Computed values

Crystal; Space group; System; experiment; Method; Remark; Result
Ag2CdSiSSe3; Cm; (010) surface, 4.1 Å film; -; HISS; -; theoretical direct gap E_g,dir 3.459 eV
Ga8Se3S5; P1; Cl substituting for Se (site 1 of 3), 1 in 6; -; HSE06+D3(BJ); -; theoretical max. energy gap near E_F 0.944 eV
monoclinic Sn3Si5; Pm; neutral vacancy on the silicon sublattice (site 5 of 5), tin-rich, 32 atoms/cell; -; HSE06; doubtful: it includes the strain energy of another functional's geometry; formation enthalpy 3.27 eV
(1 1 0) tetragonal SrLa5In4 surface; P4/mmm; 8.3 Å slab; -; r2SCAN+D3(BJ)-ATM+SOC; -; work function 3.03 eV
monoclinic Cu2CrGaO4; C2/m; cobalt atom occupying a copper lattice site, substituted fraction x = 1/8; CuGa0.5Cr0.5O2 (alloy, rhombohedral delafossite, R-3m): band gap = 2.86 eV (film, 10 K, UV-Vis transmittance); PBEsol; doubtful; theoretical max. energy gap near E_F 0.219 eV
cubic Ni2InSn3; Pn-3m; -; -; SevenNet-l3i5 (machine-learned potential); -; "polycrystalline transverse sound velocity 1.603 km/s; Debye temperature from elastic wave velocities 196.8 K"
orthorhombic perovskite strontium hafnate; Pnma; phosphorus atom occupying an oxygen lattice site (site 1 of 2), substituted fraction x = 1/24; -; PBEsol; -; "total spin magnetic moment of the cell 1 Bohr magnetons; largest on-site spin moment 0.438 Bohr magnetons"
rhombohedral Eu3B2O6; R-3c; beryllium atom occupying a boron lattice site, substituted fraction x = 1/8; -; r2SCAN; -; "theoretical max. energy gap near E_F 0.848 eV; theoretical energy of the lowest unoccupied state relative to the highest occupied state 0.000 eV"